{"compound": "α-CsPbI3", "space_group": "Pm-3m", "method": "HSE", "calculated least direct gap [eV]": 1.89}
{"compound": "triclinic KNa7Be4I16", "space_group": "P-1, No. 2", "method": "HSE", "calculated least direct gap [eV]": 5.03, "calculated band gap with spin-orbit coupling [eV]": 4.69}
{"compound": "monoclinic Tm3ScTe6", "space_group": "C2/m, No. 12", "method": "PBE0", "remark": "4f levels left out", "calculated least direct gap [eV]": 2.35}
{"compound": "Ca2NF", "space_group": "I41/amd", "method": "HSE", "calculated least direct gap [eV]": 3.14}
{"compound": "orthorhombic KNaTe", "space_group": "Pnma, No. 62", "method": "HSE06+D3", "calculated least direct gap [eV]": 3.13, "density [g/cm³]": 3.38, "energy above competing phases [meV/atom]": -62}
{"compound": "KNaCl2", "space_group": "I41/amd", "method": "HSE", "calculated least direct gap [eV]": 6.45}
{"compound": "rhombohedral BiSbTeSe2", "space_group": "R3m, No. 160", "method": "HSE", "calculated least direct gap [eV]": 0.99, "measured": "BiSbTeSe2 (alloy, R-3m): band gap 0.26 eV (5 K, onset of infrared transmittance)"}
{"compound": "orthorhombic CaAgSb", "space_group": "Pnma, No. 62", "method": "HSE", "calculated least direct gap [eV]": 0.81}
{"compound": "trigonal LuBeAlC2", "space_group": "P3m1, No. 156", "method": "HSE", "calculated least direct gap [eV]": 2.32}
{"compound": "MgZnTi2O6", "space_group": "R3", "method": "HSE", "calculated least direct gap [eV]": 4.93}
{"compound": "trigonal Li2CaNH", "space_group": "P3m1, No. 156", "method": "HSE", "calculated least direct gap [eV]": 3.10}
{"compound": "NaGaTeSe", "space_group": "Cc", "method": "HSE", "calculated least direct gap [eV]": 2.59}
{"compound": "LiScIn2Cl6", "space_group": "Fm-3m", "method": "HSE", "calculated least direct gap [eV]": 4.31}
{"compound": "Lu2OBrCl5", "space_group": "Cm", "method": "HSE", "calculated least direct gap [eV]": 3.90}
{"compound": "monoclinic Y4CdCl12", "space_group": "C2/m, No. 12", "method": "HSE", "calculated least direct gap [eV]": 0.97}
{"compound": "wulfenite (PbMoO4)", "space_group": "I41/a", "method": "HSE", "calculated least direct gap [eV]": 3.88}
{"compound": "tetragonal CuGaCl4", "space_group": "P-42c, No. 112", "method": "HSE", "calculated least direct gap [eV]": 3.83}
{"compound": "trigonal bismuth tellurium iodide", "space_group": "P3m1, No. 156", "method": "HSE", "calculated least direct gap [eV]": 1.73, "measured": "BiTeI (P-3m1): band gap 0.38 eV"}
{"compound": "cubic lithium hexahydridoplatinate(IV)", "space_group": "Fm-3m, No. 225", "method": "r²SCANh", "calculated least direct gap [eV]": 5.62, "density [g/cm³]": 4.79}
{"compound": "triclinic AlGeTe3", "space_group": "P-1, No. 2", "method": "HSE", "calculated least direct gap [eV]": 1.01}
{"compound": "monoclinic Ba2WO3F4", "space_group": "Cc, No. 9", "method": "r²SCAN", "calculated least direct gap [eV]": 4.24}
{"compound": "monoclinic Li3Cu2SbO6", "space_group": "C2/c, No. 15", "method": "r²SCAN", "calculated least direct gap [eV]": 1.17}
{"compound": "trigonal AgNbCl6", "space_group": "P312, No. 149", "method": "HSE", "calculated least direct gap [eV]": 2.33}
{"compound": "rhombohedral YOF", "space_group": "R-3m", "method": "HSE", "calculated least direct gap [eV]": 6.65, "density [g/cm³]": 5.24, "measured": "band gap 7.2 eV (powder), density 5.23 g/cm³ (rhombohedral, powder, X-ray density, X-ray diffraction)"}
{"compound": "monoclinic LiLa2VO6", "space_group": "P21/c, No. 14", "method": "HSE", "calculated least direct gap [eV]": 3.29}
{"compound": "ZnZrN2", "space_group": "P63/mmc", "method": "r²SCAN", "calculated least direct gap [eV]": 2.03}
{"compound": "monoclinic Tl2Ge2Se5", "space_group": "C2/c, No. 15", "method": "HSE", "calculated least direct gap [eV]": 2.24}
{"compound": "rhombohedral BiCuS2", "space_group": "R-3m, No. 166", "method": "HSE", "calculated least direct gap [eV]": 1.62, "density [g/cm³]": 6.97, "energy above competing phases [meV/atom]": 127, "measured": "BiCuS2 (Pnma): band gap 1.65 eV; BiCuS2 (emplectite, Pnma): density 6.38 g/cm³ (298 K, specific gravity)"}
{"compound": "orthorhombic K2Li3AlSe4", "space_group": "C222, No. 21", "method": "HSE", "calculated least direct gap [eV]": 3.84}
{"compound": "monoclinic thallous perrhenate", "space_group": "P21, No. 4", "method": "HSE", "calculated least direct gap [eV]": 4.68}
{"compound": "orthorhombic K3PO2S2", "space_group": "Cmc21, No. 36", "method": "HSE", "calculated least direct gap [eV]": 4.17}
{"compound": "monoclinic SrGeSe2", "space_group": "P21/c, No. 14", "method": "HSE", "calculated least direct gap [eV]": 2.01}